Calculated properties

r2SCAN+D3(BJ) predicts that BiZnPTe (R$\bar{3}$m, no. 166) (+0.5% biaxial strain in the (0001) plane) has an atomic volume of 26.0 A^3/atom.

SCAN gives Al2TeS (P4/mmm) an atomic volume of 21.3 A^3/atom.

LDA predicts that CdAlAsTe (R3m, no. 160) has a theoretical E$_{gap}$ of 0.35 eV.

MACE-MPA-0 (machine-learned potential) gives MnFeCo$_{2}$Si$_{2}$ (Pmc2$_{1}$, no. 26) a lowest optical phonon frequency at Γ (imaginary shown as negative) of 108.2 cm⁻¹.

PBEsol predicts that NaAuS (P6$_{3}$/mmc, no. 194) (remark: without LO-TO splitting) has a highest optical phonon frequency at Γ of 176 cm⁻¹.

optPBE-vdW predicts that tellurantimony (diantimony tritelluride) has an atomic volume of 34.4 A^3/atom. Experiment gives it a volume of 31.24 Å³/atom (diffraction).

vdW-DF-C09 gives KNiO6I (P312) (-1.2% uniaxial strain along [0001]) a strain-induced change in total energy of 0.382 meV atom⁻¹ and a uniaxial stress σ (positive in tension) of -0.564 GPa.

PET-OMat-S (machine-learned potential) gives LiZrRhPb (F-43m) a G$_{Hill}$ of 51.26 GPa, a polycrystalline Young's modulus (Hill) of 133.4 GPa, a C$_{11}$ of 156.8 GPa, a C$_{12}$ of 89.48 GPa, a C$_{44}$ of 67.92 GPa and a Poisson's ratio (Voigt–Reuss–Hill average) of 0.301.

HSE06 gives Ag$_{2}$MnSiSe$_{4}$ (I$\bar{4}$, no. 82) (on the lattice of Na2MnSiSe4) a theoretical E$_{gap}$ of 1.52 eV.

MACE-MPA-0 (machine-learned potential) predicts that RbCuFeTe$_{2}$ (I$\bar{4}$m2, no. 119) (remark: not the ground state) has a lowest optical phonon frequency at Γ (imaginary shown as negative) of 49.37 cm⁻¹.

PET-MAD-S 1.6 (machine-learned potential) predicts that V$_{8}$CrMo$_{3}$ (C2/m, no. 12) (+1.5% biaxial strain in the (100) plane) has an atomic volume of 14.1 A^3/atom.

PET-OMat-S (machine-learned potential) gives Mo$_{3}$Pt$_{5}$ (P4/mmm, no. 123) a C$_{44}$ of 114.9 GPa, a Poisson's ratio (Voigt–Reuss–Hill average) of 0.312, a longitudinal wave velocity of the polycrystalline aggregate of 4.737 km s⁻¹, a transverse sound velocity v$_{t}$ of the polycrystalline aggregate of 2.477 km s⁻¹ and a θ$_{D}$ from elastic constants of 331.3 K.